We ran DFT (PBEsol) on BaCdZn2 (R3m) (remark: without LO-TO splitting) and found that its top zone-centre optical mode is 171 cm⁻¹. We ran rVV10 on Sn2H2Cl4 (P2_1/c) (pressure: 2 GPa) and found that its conduction-band effective mass is 1.06 m₀. We ran PET-OMAD-S (machine-learned potential) on ZrCd2 (I41/amd) (-2.25% biaxial strain in the (001) plane, other dimensions held) and found that its elastic strain energy is 13.41 meV atom⁻¹ and its half-trace of the in-plane stress tensor (compression negative) is -4.819 GPa. When Tl2In2SbTe3 (Imm2) is calculated with hybrid DFT (HSE06) (remark: doubtful: it includes the strain energy of another functional's geometry), the formation energy is -0.21 eV per atom. We ran rVV10 on VNi2S6 (C2/m) and found that its density of states N(E) averaged over approximately EF ± 0.2 eV is 0.507 states/eV per atom, its spin polarization ratio near the Fermi energy is 60.32 %, its G_Hill is 11.67 GPa, its VRH-averaged elastic modulus E is 32.19 GPa, its maximum local spin moment is 0.914 μ_B and its ν_VRH is 0.380. We ran DD-RSH-CAM on GaBr2I (C2/m) and found that its theoretical lowest direct bandgap is 3.748 eV. When CsZnP (P-6m2) is calculated with DFT (PBEsol) (remark: without LO-TO splitting), the top zone-centre optical mode is 314 cm⁻¹. We ran DFT (PBEsol) on NdCuGa3 (I4mm) and found that its atomic volume is 18.1 Å3/atom. Experimentally, it has a volume of 18.29 Å³/atom (200 K, diffraction). When Cr2Te3 (R-3) is calculated with DFT (PBEsol), the formation energy is -0.13 eV per atom. We ran DFT (PBEsol) on Zn2Gd (Fd-3m) (remark: not the ground state) and found that its density of states N(E) averaged over approximately EF ± 0.2 eV is 0.673 states/eV per atom, its spin polarization ratio near the Fermi energy is 23.61 % and its maximum local spin moment is 6.875 μ_B. When YAlSi2 (P-3m1) is calculated with hybrid DFT (HSE06), the formation energy is -0.49 eV per atom. When La4Sc3InO12 (P-1) is calculated with r2SCANh, the theoretical energy band gap is 5.65 eV. When Al2Se5 (C2/m) is calculated with rVV10, the conduction-band effective mass is 0.23 m₀. When Ti2AlN MAX phase ((11-20)-plane biaxial strain: -0.75%) is calculated with PBEsol+DMFT, the highest long-lived on-site d-electron moment in the paramagnetic (PM) phase is 0.076 μ_B, the maximum equal-time d-shell moment is 1.553 μ_B and the effective mass enhancement is 1.162. We ran MACE-MPA-0 (machine-learned potential) on NdSb2O4Cl (P4/mmm) and found that its c44 is 2.41 GPa and its ν_VRH is 0.380. We ran rMS-RPBEl on YCoF6 (R-3) (in the unit cell of InCoF6) and found that its spin polarization ratio near the Fermi energy is -100 % and its maximum local spin moment is 3.198 μ_B. When WRh2Al (P4/mmm) ((100)-plane biaxial strain: +1%) is calculated with SCAN, the atomic volume is 13.8 Å3/atom. When In4GaAlAs6 (Cm) (+1.6% biaxial strain in the (001) plane) is calculated with PET-MAD-S 1.6+D3(BJ) (machine-learned potential), the atomic volume is 26.6 Å3/atom. We ran MACE-MPA-0+D3(BJ) (machine-learned potential) on Ac2SiI2 (P-3m1) and found that its atomic volume is 37.6 Å3/atom. We ran DFT (LDA) on RbKCdO2 (I4mm) ((001)-plane biaxial strain: +1.5%) and found that its conduction-band effective mass is 0.61 m₀. When Ta6TiRu (I4/mmm) is calculated with SCAN+rVV10, the theoretical energy band gap is 0.00 eV. We ran WC on Mo3Co2NiSi3 (P3m1) (-2% uniaxial strain along [1-100]) and found that its theoretical energy band gap is 0.00 eV. When ordered Si0.5Ge0.25Sn0.25 (Pmm2) is calculated with DFT (PBEsol) (remark: without LO-TO splitting), the top zone-centre optical mode is 447 cm⁻¹. When Ca2AsI (P3m1) (+3.38% shear deformation between [0001] and [1-100]) is calculated with HSE06@PBE, the theoretical lowest direct bandgap is 2.789 eV. We ran DFT (PBEsol) on Ti2Pt3Ni3 (Pmmm) (uniaxial [010] strain of +1%, laterally clamped) (remark: doubtful: the average over energy may be far from the value at the Fermi level itself, and can even change the other way) and found that its density of states N(E) averaged over approximately EF ± 0.2 eV is 0.340 states/eV per atom. When K4ThO4 (C2/m) is calculated with DFT (r2SCAN), the ΘD (elastic) is 246.3 K. When NiCo3Si8 (Cmmm) ((001)-plane biaxial strain: -2.4%) is calculated with GFN1-xTB (tight binding), the atomic volume is 13.6 Å3/atom. When orthorhombic iron ditelluride is calculated with MACE-MPA-0 (machine-learned potential) (remark: without LO-TO splitting), the top zone-centre optical mode is 253 cm⁻¹. When CoPt7 (Fm-3m) ((001)-plane biaxial strain: -2%) is calculated with DFT (LDA), the theoretical energy band gap is 0.00 eV. We ran DFT (PBEsol) on In2F3 (C2/m) and found that its conduction-band effective mass is 0.80 m₀. We ran evGW0@r2SCAN on ordered Cd0.4Hg0.4Zn0.2Se0.6S0.4 (Cm) and found that its theoretical energy band gap is 0.86 eV. We ran PBEsol+U on perovskite potassium trifluoronickelate and found that its net magnetization is 0.00 μB/atom.